DFT results

PET-OMAD-S (machine-learned potential) predicts that Sc2ZnS4 (Fd-3m) has a shear modulus (Hill average) of 38.45 GPa, a Young's modulus (Hill average) of 99.25 GPa, an elastic constant C11 of 115.6 GPa, an elastic constant C12 of 60.73 GPa and an elastic constant C44 of 48.23 GPa. In the lab, AlSb (F-43m) shows a shear modulus of 31.9 GPa, a Young's modulus of 83 GPa (polycrystal, 298 K), a C11 of 89.4 GPa (300 K), a C12 of 44.3 GPa (300 K), a C44 of 40.8 GPa (cubic) and a Poisson's ratio of 0.26 (polycrystal, 298 K). PBE+D4 predicts that cubic AlSb (F-43m, #216) has a shear modulus (Hill average) of 30.12 GPa, a Young's modulus (Hill average) of 76.16 GPa, an elastic constant C11 of 81.71 GPa, an elastic constant C12 of 39.98 GPa, an elastic constant C44 of 38.51 GPa and a Poisson's ratio (Hill average) of 0.264. PET-OMat-S (machine-learned potential) predicts that orthorhombic ordered Si0.5Ge0.5C7 (Imm2, #44) has a shear modulus (Hill average) of 279.3 GPa, a Young's modulus (Hill average) of 643.6 GPa, a highest zone-centre vibration of the computed cell of 1189 cm⁻¹ and an energy of mixing from SiC7 and GeC7 in the Amm2 structure of 1.364 meV/atom. MACE-MPA-0 (machine-learned potential) gives tetragonal CaZnCd2O4 (P-42m, #111) a shear modulus (Hill average) of 20.62 GPa, a Young's modulus (Hill average) of 57.43 GPa, a highest zone-centre vibration of the computed cell of 452.7 cm⁻¹, an energy of mixing from ZnCd3O4 and Ca3ZnO4 in the P-43m structure of -16.81 meV/atom, a Poisson's ratio (Hill average) of 0.392 and a longitudinal speed of sound in a polycrystal of 4.764 km/s. DFT-PBE gives hexagonal ordered Na1.5Li1.5Bi (P-6m2, #187) a shear modulus (Hill average) of 10.67 GPa, a Young's modulus (Hill average) of 27.30 GPa, an elastic constant C11 of 42.96 GPa, an elastic constant C12 of 16.53 GPa and an elastic constant C13 of 4.94 GPa. PET-OMAD-S (machine-learned potential) predicts that trigonal SrSi2 (P-3m1, #164) has a shear modulus (Hill average) of 31.25 GPa, a Young's modulus (Hill average) of 78.81 GPa, an elastic constant C11 of 117.0 GPa, an elastic constant C12 of 48.67 GPa, an elastic constant C13 of 34.64 GPa and an elastic constant C33 of 59.49 GPa. PET-OMAD-S (machine-learned potential) predicts that trigonal TaMoN2 (P3m1, #156) has a shear modulus (Hill average) of 54.12 GPa, a Young's modulus (Hill average) of 151.5 GPa, an elastic constant C11 of 284.0 GPa, an elastic constant C12 of 183.0 GPa, an elastic constant C13 of 236.7 GPa and an elastic constant C33 of 556.9 GPa. PET-OMat-S+D3(BJ) (machine-learned potential) predicts that luzonite Al0.25Ga0.75As has a shear modulus (Hill average) of 39.72 GPa, a Young's modulus (Hill average) of 99.73 GPa, an energy of mixing from AlAs and GaAs in the F-43m structure of 0.542 meV/atom, a Poisson's ratio (Hill average) of 0.255, a Vickers hardness (empirical estimate) of 5.998 GPa and a longitudinal speed of sound in a polycrystal of 4.990 km/s. EAM (force field) gives monoclinic TiMo2 (P21/m, #11) a shear modulus (Hill average) of 87.44 GPa and a Young's modulus (Hill average) of 227.1 GPa. MACE-MPA-0 (machine-learned potential) gives orthorhombic Sn2SiGeO8 (Immm, #71) a shear modulus (Hill average) of 113.0 GPa, a Young's modulus (Hill average) of 286.4 GPa, a highest zone-centre vibration of the computed cell of 777.2 cm⁻¹ and an energy of mixing from SnGeO4 and SnSiO4 in the Cmmm structure of 2.444 meV/atom. DFT-PBE predicts that orthorhombic TaVP2 (Imm2, #44) has a shear modulus (Hill average) of 112.0 GPa and a Young's modulus (Hill average) of 280.3 GPa. PET-OMAD-S (machine-learned potential) gives Tl2ZnI2Cl2 (P21) a shear modulus (Hill average) of 4.53 GPa, a Young's modulus (Hill average) of 12.13 GPa, a highest zone-centre vibration of the computed cell of 291.5 cm⁻¹, an energy of mixing from Tl2ZnI4 and Tl2ZnCl4 in the P21 structure of 3.009 meV/atom, a Poisson's ratio (Hill average) of 0.339 and a longitudinal speed of sound in a polycrystal of 1.798 km/s. SevenNet-0+D3(BJ) (machine-learned potential) gives orthorhombic Li4GeS4 (Cmcm, #63) a shear modulus (Hill average) of 13.12 GPa, a Young's modulus (Hill average) of 35.39 GPa, a highest zone-centre vibration of the computed cell of 415.0 cm⁻¹, a Poisson's ratio (Hill average) of 0.348, a longitudinal speed of sound in a polycrystal of 4.888 km/s and a transverse speed of sound in a polycrystal of 2.359 km/s. PBE+D3(BJ) predicts that rhombohedral BiSbSeTe2 (R3m, #160) has a shear modulus (Hill average) of 24.52 GPa, a Young's modulus (Hill average) of 60.79 GPa, an elastic constant C11 of 82.74 GPa, an elastic constant C12 of 20.00 GPa, an elastic constant C13 of 26.28 GPa and an elastic constant C33 of 48.09 GPa. PET-OMat-S (machine-learned potential) predicts that HfZrTi2Ge2Si6 (C2) has a shear modulus (Hill average) of 86.72 GPa, a Young's modulus (Hill average) of 210.8 GPa, a highest zone-centre vibration of the computed cell of 362.3 cm⁻¹, an energy of mixing from HfTiGeSi3 and ZrTiGeSi3 in the C2 structure of -0.252 meV/atom, a Poisson's ratio (Hill average) of 0.216 and a longitudinal speed of sound in a polycrystal of 6.351 km/s. DFT-PBEsol predicts that monoclinic ScInAlBP4 (Cm, #8) has a shear modulus (Hill average) of 35.11 GPa, a Young's modulus (Hill average) of 91.58 GPa, a highest zone-centre vibration of the computed cell of 646.0 cm⁻¹, a Poisson's ratio (Hill average) of 0.304, a longitudinal speed of sound in a polycrystal of 5.812 km/s and a transverse speed of sound in a polycrystal of 3.084 km/s.